First-principles data

We ran PBEsol on a LiInF₄(010) slab in Pbcn, no. 60 (5.9 Å film) and found that its average nearest-neighbour interatomic distance is 1.919 Å, its distance between the top and bottom atomic planes of the slab is 4.588 Å and its smallest interatomic separation is 1.890 Å.
When an ordered Mg₀.₅Zn₀.₅O(11-20) slab in P3m1, no. 156 (8.2 Å film) is calculated with PBEsol, the surface energy per unit area is 1.24 J m-2.
When a neutral S vacancy (site 5 of 5) in ordered SnS₁.₂₅Se₀.₇₅ in P1, no. 1 (24-atom cell, from the pure elements) is calculated with r²SCAN+rVV10 (remark: doubtful: it includes the strain energy of another functional's geometry), the E_form is 1.95 eV.
When La₄CrWO₁₂ in Amm2, no. 38 is calculated with r²SCANh, the calculated bandgap is 3.39 eV.
When Au in Fm-3m is calculated with RPBE, the atomic volume is 18.8 Å^3/atom. Measurements on it find a volume of 16.88 Å³/atom (293 K, diffraction).
When CaC₂ in I4/mmm, no. 139 is calculated with PET-OMat-S (machine-learned potential), the formation energy per atom is -0.08 eV/atom. Experimentally, it has a formation enthalpy of -59.8 kJ/mol, or -0.207 eV/atom (C11, 298 K).
We ran PET-OMAD-S (machine-learned potential) on the (110) surface of Mg3La in Fm-3m (5.3 Å film) and found that its surface energy per unit area is 0.67 J m-2.
When the (11-20) surface of Ga2NAs in P3m1 (5.4 Å film) is calculated with PBEsol, the surface energy per unit area is 0.41 J m-2.